compound, space group, case, method, remark, result, lab value
VPt, Pm-3m, -, rSCAN, doubtful, average Fermi velocity 3.302 10⁵ m/s; spin polarisation near the Fermi level 49.45 %, -
YAgS2, Pmm2, on the lattice of YAgSe2, HSE06, -, calculated smallest direct gap 1.761 eV, -
In2S3, R-3c, -0.5% biaxial strain in the (10-10) plane, PET-MAD-S 1.6+D3(BJ) (machine-learned potential), -, volume per atom 21.8 Å^3/atom, unstrained In2S3 (R-3c): volume 21.83 Å³/atom (diffraction)
Cs2Ag2TiTe4, C222, -, LDA, -, effective mass of electrons 0.76 m₀, -
As4SiS8, F-43m, at 0.5 GPa, DD-PBE0, -, calculated smallest direct gap 2.200 eV, -
BaAlGaSe4, Ama2, "+3% uniaxial strain along [001], other dimensions held", PBEsol+D3(BJ), -, calculated smallest direct gap 2.449 eV, -
MgY3O, Pm-3m, -, LDA+U+SOC, -, DOS within ~0.2 eV of EF 0.653 states/eV per atom, -
Nb6PtAl, Pm-3, -, PBEsol, -, volume per atom 16.9 Å^3/atom, -
Mg3BeS4, R-3m, -, r2SCAN+D4, -, lowest optical phonon frequency at Γ (imaginary shown as negative) -218.5 cm-1; one-third of the trace of the high-frequency dielectric tensor 5.492; polarization-averaged long-wavelength refractive index 2.344; birefringence Δn (ne − no) -0.024, -
VW2CN2, Amm2, -, HSE06, -, DOS within ~0.2 eV of EF 0.300 states/eV per atom, -
hcp Cd, -, -1.5% uniaxial strain along [11-20], PBEsol, -, lowest optical phonon frequency at Γ (imaginary shown as negative) 38.70 cm-1; λe-ph 0.411; electronic mean free path at T = 300 K 16.33 nm, "unstrained Cd (P63/mmc): electron–phonon coupling constant 0.38 (by McMillan's formula, inverted McMillan formula from Tc and the Debye temperature)"
Zn2TiSnO6, R3, on the lattice of Zn2TiGeO6, HSE06, -, calculated band gap 4.81 eV, -
HfNiGe, P63mc, -, r²SCAN, -, volume per atom 15.5 Å^3/atom, -
Sn3WS6Se2, P3m1, -, optB86b-vdW, doubtful: it includes the strain energy of another functional's geometry, formation energy -0.44 eV atom⁻¹, -
LaGeS, P4/nmm, -, rMS-RPBEl, -, formation energy -1.37 eV atom⁻¹, -
Y6WO12, R-3, +1.2% uniaxial strain along [0001], r²SCAN, without LO-TO splitting, ω_max(Γ) 788 cm-1, -
ordered Ba0.2Ca0.8Te, C2/m, -, MACE-MPA-0 (machine-learned potential), -, G_Hill 22.25 GPa; Hill-averaged Young's modulus 54.76 GPa; νH 0.230; polycrystalline longitudinal sound velocity 3.790 km s⁻¹; aggregate shear-wave velocity VS 2.243 km s⁻¹; Debye temperature (elastic) 225.9 K, -
BeS, P42/mnm, -, HSE06, -, calculated smallest direct gap 4.964 eV, -
C3H12GaN, R3m, -, vdW-DF2, -, formation energy -0.12 eV atom⁻¹, -
TaMoCo4, F-43m, -, SevenNet-l3i5 (machine-learned potential), -, lowest optical phonon frequency at Γ (imaginary shown as negative) 54.47 cm-1, -
Cs4Au2PSb, Amm2, -, PBEsol, -, directionally averaged hole effective mass (harmonic mean) 0.846 m₀; G_Hill 5.33 GPa; Hill-averaged Young's modulus 14.46 GPa; νH 0.357; polycrystalline longitudinal sound velocity 1.988 km s⁻¹, -
BiSbSSe2, C2/m, -, HSE06+D3(BJ), -, calculated band gap 0.18 eV, -
Ag2ZnI4, P-42m, -, PBEsol, -, εs 6.9, -
In2Ga3Sb5, R3m, -, PET-MAD-S 1.6 (machine-learned potential), -, elastic constant C44 21.81 GPa; νH 0.268; empirical Vickers hardness estimate 3.679 GPa; polycrystalline longitudinal sound velocity 3.725 km s⁻¹; aggregate shear-wave velocity VS 2.096 km s⁻¹; Debye temperature (elastic) 220.1 K, -
TaNb3VN5, P3m1, -, PET-OMat-S (machine-learned potential), -, volume per atom 10.6 Å^3/atom, -
Cd4Zn2STe5, P3m1, -, LDA, -, formation energy -0.38 eV atom⁻¹, -
In2AlP2As, P3m1, -, r²SCAN, -, lattice constant a 4.124 Å; unit-cell parameter c 10.09 Å; density 4.398 g cm⁻³; mean nearest-neighbour (NN) spacing 2.474 Å, -
ordered Na0.5Li1.5BF5, C2/m, +1% biaxial strain in the (001) plane, PBEsol, -, volume per atom 11.1 Å^3/atom, -
ScAl3N4, R3m, -, r2SCAN+D3(BJ)-ATM, -, volume per atom 11.3 Å^3/atom, -
Ag2Au2SnPbO4, C2, +0.5% biaxial strain in the (001) plane, PBEsol, -, lowest optical phonon frequency at Γ (imaginary shown as negative) 26.24 cm-1, -
Ti3Cu, Pm-3n, -, EAM (force field), -, volume per atom 16.5 Å^3/atom, Ti3Cu (P4/mmm): volume 15.53 Å³/atom (diffraction)
LaMn2AlGaC, P4mm, -, r²SCAN, doubtful, magnetization M 0.87 μB/atom, -